DFT results

1. HfTi2S2Se4 in P3m1, cell parameters taken from HfSn2S2Se4: rVV10 (remark: without LO-TO splitting) highest Γ-point phonon frequency 278 cm^-1
2. Co2PtNiAl2 in P4mm: DFT-PBEsol (remark: without LO-TO splitting) highest Γ-point phonon frequency 375 cm^-1
3. gamma-germanium(IV) nitride, +3% [111] uniaxial strain, lateral dimensions fixed: DFT-r2SCAN (remark: without LO-TO splitting) highest Γ-point phonon frequency 817 cm^-1; vs measured: unstrained Ge3N4 (Fd-3m): highest zone-centre phonon = 854 cm⁻¹ (polycrystal, Raman)
4. AgCd2GaSe4 in I-4: DFT-PBEsol (remark: without LO-TO splitting) highest Γ-point phonon frequency 237 cm^-1
5. In3AlS6 in Cm: rVV10 (remark: without LO-TO splitting) highest Γ-point phonon frequency 509 cm^-1
6. NbFe4Au in F-43m, cell parameters taken from ZrFe4Au: DFT-PBEsol (remark: without LO-TO splitting) highest Γ-point phonon frequency 311 cm^-1
7. VNi2 in Cmcm: DFT-PBEsol (remark: without LO-TO splitting) highest Γ-point phonon frequency 287 cm^-1
8. zincblende indium(III) phosphide, +3.6% shear, axes [001] and [110]: MACE-MPA-0 (machine-learned potential) (remark: without LO-TO splitting) highest Γ-point phonon frequency 287 cm^-1; vs measured: unstrained InP (zincblende, F-43m): highest zone-centre phonon = 308.2 cm⁻¹ (4.2 K, quoted from earlier work)
9. Si3Ge11 in R3m: PET-OMAD-S (machine-learned potential) (remark: without LO-TO splitting) highest Γ-point phonon frequency 389 cm^-1
10. In2SnTeO8 in Cmmm: MACE-MPA-0+D3(BJ) (machine-learned potential) (remark: without LO-TO splitting) highest Γ-point phonon frequency 718 cm^-1
11. In2Al2AsSb3 in P-4m2: GAM (remark: without LO-TO splitting) highest Γ-point phonon frequency 307 cm^-1
12. Lu2CrAuC in P4/mmm, at p = 4 GPa: DFT-r2SCAN (remark: without LO-TO splitting) highest Γ-point phonon frequency 714 cm^-1